Calculated properties

formula	symmetry	system	method	remark	calculated lowest direct bandgap [eV]	measured
MgZn2Se3	Imm2	-	WC	-	1.692	-
SnSi2C3	Cmc2_1	-	PBE0@PBE	-	4.055	-
ZrHfSe4	P-4m2	external pressure of 0.5 GPa	HSE06	-	1.005	-
Cu2InAlO4	P-3m1	-	B3LYP	-	3.527	-
SnGeSi2O8	C2	(010) biaxial strain, ε = +1%	PBE	-	3.305	-
BN	P-6m2	(0001) biaxial strain, ε = +1%	HSE06@PBE	-	5.750	BN (hexagonal (layered), P63/mmc): smallest direct gap = 6.42 eV (film, 300 K, photocurrent excitation spectroscopy)
zinc-blende AlP	F-43m	on the lattice of GaP	HSE06+D3(BJ)	-	4.361	unstrained AlP (zincblende, F-43m): smallest direct gap = 3.62 eV (298 K)
Sn2GeSi	P3m1	external pressure of 4.5 GPa	PBEsol0	-	1.042	-
Al3NP2	P3m1	at the lattice parameters of Ga3NP2	PBE+D3	doubtful: the gap is so narrow that the bands may be crossed or inverted	0.104	-
InAl2PAs2	Imm2	-	HSE06@PBE	-	2.023	-
tetragonal NaNbO3	P4/mbm	+2% biaxial strain in the (110) plane	PBEsol	-	1.603	unstrained NaNbO3 (Pbcm): smallest direct gap = 4.45 eV (295 K, spectroscopic ellipsometry)
Mg3SeTe2	Imm2	(010) biaxial strain, ε = +1.5%	HSE06@PBE	-	2.966	-
Cs5NaSe3	P-62m	-	HSE06	-	1.947	-
CdZn2SeTe2	Cm	at the lattice parameters of CdZn2STe2	HSE06	-	1.810	-
LuPb2NbO6	P4/mmm	-	AM05	-	0.539	-
Cd2SSe	R3m	-	r2SCAN	-	1.045	-
rh-In2O3	-	-	HSE06+D3(BJ)	-	2.748	In2O3 (cubic, Ia-3): band gap = 2.8 eV
rock-salt SrSe	Fm-3m	-	HSE06	-	3.688	smallest direct gap = 4.47 eV (NaCl type, single crystal, 2 K, direct gap at X point)
wurtzite AlN	P63mc	-	GW (G₀W₀@PBE)	-	5.602	band gap = 6.2 eV (2H, direct)
Zr2TiS6	C2/m	-	HSE03	-	1.074	-
KSnP	P63mc	-	HSE06@PBE	-	1.389	-
Li2SnF6	P-31m	-	PW91	-	4.440	-
YSc2InN4	P2/m	(001) biaxial strain, ε = +0.75%	PBEsol	-	0.700	-
BiSbSeTe2	R3m	(0001) biaxial strain, ε = +0.75%	revPBE+D3(BJ)	doubtful: the gap is so narrow that the bands may be crossed or inverted	0.126	-
Ge2SbS2I3	Cmcm	external pressure of 1 GPa	PBEsol	-	0.677	-
GeSiO4	P321	(0001) biaxial strain, ε = +1%	PBE+D3	-	3.975	-
cubic LaAlO3	-	-	GW (G₀W₀@PBE)	-	4.799	LaAlO3 (perovskite, R-3c): band gap = 5.6 eV
In2GaAlSbAs3	Pmm2	uniaxial strain ε = +2% along [010]	HSE06	-	0.901	-
MgZnO2	P3m1	(10-10) biaxial strain, ε = +2%	WC	-	1.507	MgZnO2 (alloy, P63mc): band gap = 4.5 eV (film)
rock-salt InN	Fm-3m	(001) biaxial strain, ε = +1.5%	SCAN	-	1.039	unstrained InN (P63mc): band gap = 0.7 eV (300 K, direct)
YSc2In2N5	Imm2	+1.6% biaxial strain in the (001) plane, other dimensions held	HSE06	-	2.527	-
In5GaAlN7	R3m	-	BLYP	doubtful: the gap is so narrow that the bands may be crossed or inverted	0.087	-